Simulation summary

compound, space group, case, theory, remark, result, measured
L12 NbRu₃, -, -2.4% [110] uniaxial strain, WC, -, density of states within about 0.2 eV of the Fermi energy 1.136 states/eV per atom; mean Fermi velocity ⟨vF⟩ 4.669 10⁵ m/s, -
NiPt, "Amm2, No. 38", -, DFT-PBEsol, -, density of states within about 0.2 eV of the Fermi energy 1.663 states/eV per atom; near-EF spin polarization -63.21 %; largest local magnetic moment (spin contribution) 0.789 μB, "Ni0.5Pt0.5 (alloy, Fm-3m): ordered moment 0.28 μB (for Ni, magnetic diffuse neutron scattering)"
NiCuAl4, C2/m, -, rVV10, -, density of states within about 0.2 eV of the Fermi energy 0.411 states/eV per atom, -
VRu3, Pm-3m, -, DFT-HSE06, -, density of states within about 0.2 eV of the Fermi energy 0.853 states/eV per atom; mean Fermi velocity ⟨vF⟩ 5.868 10⁵ m/s; G_Hill 166.8 GPa; VRH Young's modulus 426.9 GPa; second-order elastic constant C11 483.1 GPa; second-order elastic constant C12 241.9 GPa, -
VFeCoRh, "Pmmm, No. 47", -, DFT-r2SCAN, doubtful, density of states within about 0.2 eV of the Fermi energy 0.695 states/eV per atom; mean Fermi velocity ⟨vF⟩ 3.307 10⁵ m/s; near-EF spin polarization -84.00 %; G_Hill 86.74 GPa; VRH Young's modulus 225.9 GPa; largest local magnetic moment (spin contribution) 2.880 μB, -
MoNi5, P-62m, at 5 GPa, LAK, -, density of states within about 0.2 eV of the Fermi energy 1.081 states/eV per atom, -
HfTaV₂O₆, "R3, No. 146", at a pressure of 15 GPa, DFT-PBEsol, -, density of states within about 0.2 eV of the Fermi energy 0.357 states/eV per atom; near-EF spin polarization 81.45 %; largest local magnetic moment (spin contribution) 1.865 μB, -
Ti2Rh, I4/mmm, -, DFT (LDA), -, density of states within about 0.2 eV of the Fermi energy 0.499 states/eV per atom; mean Fermi velocity ⟨vF⟩ 3.971 10⁵ m/s, -
NbV₂As, "Cmcm, No. 63", -, MS1, -, density of states within about 0.2 eV of the Fermi energy 0.576 states/eV per atom, -
TiIrCuAl5, P3m1, -, DFT (LDA), -, density of states within about 0.2 eV of the Fermi energy 0.394 states/eV per atom, -
Sn₄Se₅, "I4/m, No. 87", "[100], [001] shear strain component = +3%", DFT-r2SCAN, -, density of states within about 0.2 eV of the Fermi energy 0.460 states/eV per atom; energy difference ΔE with respect to the unstrained lattice 0.983 meV/atom; shear stress 0.387 GPa, -
In₂O₂Te, "I4/mmm, No. 139", -, SCAN+rVV10, -, density of states within about 0.2 eV of the Fermi energy 0.183 states/eV per atom, -
Hf₂WCo₃AlGe₂, "Pm, No. 6", with the lattice vectors of Ti₂WCo₃AlGe₂, DFT-HSE06, -, density of states within about 0.2 eV of the Fermi energy 0.195 states/eV per atom, -
W₂Ru₅Ni, "Amm2, No. 38", under biaxial strain of +2% in the (001) plane, r2SCAN+SOC, "doubtful: the average over energy may be far from the value at the Fermi level itself, and can even change the other way", density of states within about 0.2 eV of the Fermi energy 0.700 states/eV per atom, -
LuInSn₂, "P4/nmm, No. 129", -, r2SCAN+SOC, -, density of states within about 0.2 eV of the Fermi energy 0.384 states/eV per atom, -
V4Mo3Ru2, P-3m1, -, AM05, -, density of states within about 0.2 eV of the Fermi energy 0.702 states/eV per atom, -